DFT results

distorted inverse spinel lithium copper vanadate, biaxial ε_∥ = -4.5%, (010) plane / PBEsol / largest local magnetic moment (spin contribution): 0.599 Bohr magnetons / ΔE vs. the undeformed cell: 28.09 meV atom⁻¹ [expt.: unstrained LiCuVO4 (orthorhombically distorted inverse spinel, Imma): ordered moment = 0.31 μB (single crystal, for Cu, elastic neutron diffraction)]
La2CoSnO6 (Fm-3m) / HSE06 / largest local magnetic moment (spin contribution): 2.606 Bohr magnetons
Li3MnFe2O6 (C2/m) / r2SCAN / largest local magnetic moment (spin contribution): 4.070 Bohr magnetons
CoTlFeO4 (Pnma) / PBE+U / largest local magnetic moment (spin contribution): 4.280 Bohr magnetons
MoVSe4 (P-6m2) / r²SCAN+rVV10 / largest local magnetic moment (spin contribution): 1.119 Bohr magnetons
KAgCrF6 (Imma) / PBE+U / largest local magnetic moment (spin contribution): 2.830 Bohr magnetons
KCoZn3F9 (Cc) / PBE+U / largest local magnetic moment (spin contribution): 2.800 Bohr magnetons
SrVGeO5 (C2/c) / PBE+U / largest local magnetic moment (spin contribution): 1.030 Bohr magnetons
corundum-type chromium sesquioxide, biaxial ε_∥ = -1%, (10-10) plane / WC / largest local magnetic moment (spin contribution): 2.626 Bohr magnetons [expt.: unstrained Cr2O3 (R-3c): ordered moment = 2.8 μB (for Cr, 4.2 K)]
FeLa2BiO6 (R-3), -1.6% uniaxial strain parallel to [1-100] / r2SCAN / largest local magnetic moment (spin contribution): 4.089 Bohr magnetons / ΔE vs. the undeformed cell: 1.761 meV atom⁻¹ / uniaxial normal stress (compression negative): -2.212 GPa
Cs5Fe2MnO6 (I-42d) / PBE+U / largest local magnetic moment (spin contribution): 4.320 Bohr magnetons
VMoO5 (vanadyl molybdate), sheet / r2SCAN (remark: doubtful) / largest local magnetic moment (spin contribution): 0.628 Bohr magnetons
NiC2N2S2, sheet / LDA / largest local magnetic moment (spin contribution): 0.956 Bohr magnetons
Ba4Ni6WO16 (I-4m2) / r2SCAN / largest local magnetic moment (spin contribution): 1.810 Bohr magnetons
CdCoBr4, sheet, -1% biaxial strain in its plane / PBE / largest local magnetic moment (spin contribution): 2.486 Bohr magnetons / mean in-plane 2D stress (positive = tensile): -0.440 N/m / electronic DOS in a window of about ±0.2 eV centered on the Fermi energy: 1.115 states/eV per atom / degree of spin polarisation around E_F: -99.25 %
ScBiMn2O6 (R3) / PBE0 / largest local magnetic moment (spin contribution): 4.250 Bohr magnetons
Cu2MnSnS4 (copper manganese tin sulfide) (I-4) / RPBE / largest local magnetic moment (spin contribution): 4.348 Bohr magnetons [expt.: Cu2MnSnS4 (I-42m): ordered moment = 4.28 μB (single crystal, for Mn, 2 K, single-crystal neutron diffraction)]
Cr2Fe2V2Si5 (Ibam) / PBE / largest local magnetic moment (spin contribution): 1.150 Bohr magnetons
9R-BaMnO3 (R-3m) / LDA+U (remark: not the ground state) / largest local magnetic moment (spin contribution): 2.954 Bohr magnetons [expt.: BaMnO3 (hexagonal, P63/mmc): ordered moment = 3 μB (for Mn, 1.8 K)]
BaScCo2O5 (P4/nmm) / r2SCAN / largest local magnetic moment (spin contribution): 2.780 Bohr magnetons
Cr2I2ClBr3, sheet, +0.5% in-plane biaxial strain / SCAN / largest local magnetic moment (spin contribution): 3.024 Bohr magnetons
HfVO4 (P2_1) / PBE (remark: doubtful) / largest local magnetic moment (spin contribution): 1.003 Bohr magnetons
Cs2Cu2Cl3Br3 (Cm) / PBE / largest local magnetic moment (spin contribution): 0.477 Bohr magnetons
LiCrTe2 (P-3m1) / vdW-DF-cx / largest local magnetic moment (spin contribution): 3.025 Bohr magnetons [expt.: ordered moment = 2.36 μB (for Cr, 4 K, neutron powder diffraction)]
Hg2CoF6 (Pnnm) / r2SCAN / largest local magnetic moment (spin contribution): 2.780 Bohr magnetons
Bi2CoAlO6 (Pmm2), biaxial ε_∥ = -2.4%, (001) plane / LDA+U (remark: not the ground state) / largest local magnetic moment (spin contribution): 2.973 Bohr magnetons
Rb2Mn3SnO9 (P6_3/m) / PBE+U / largest local magnetic moment (spin contribution): 3.150 Bohr magnetons
Co2NiAs (I-4) / PBE / largest local magnetic moment (spin contribution): 1.520 Bohr magnetons
MoZrTaS6, sheet, lattice fixed to that of MoZrTaSe6 / r2SCAN / largest local magnetic moment (spin contribution): 2.013 Bohr magnetons
Sc2RuAlO6 (I4/m) / HSE03 / largest local magnetic moment (spin contribution): 0.591 Bohr magnetons
Li4Ag2CoO4 (P4_2/nmc) / r2SCAN / largest local magnetic moment (spin contribution): 2.600 Bohr magnetons
MgFe2O4 (magnesium ferrite) (I4_1/amd), biaxial ε_∥ = +0.8%, (100) plane / PBEsol / largest local magnetic moment (spin contribution): 3.692 Bohr magnetons / ΔE vs. the undeformed cell: 0.972 meV atom⁻¹ / mean in-plane stress σ_∥ (positive = tensile): 2.046 GPa [expt.: MgFe2O4 (spinel, Fd-3m): ordered moment = 2.48 μB (for Fe, Fe3+ on octahedral B site, 14 mol% Mg on A sites, neutron diffraction)]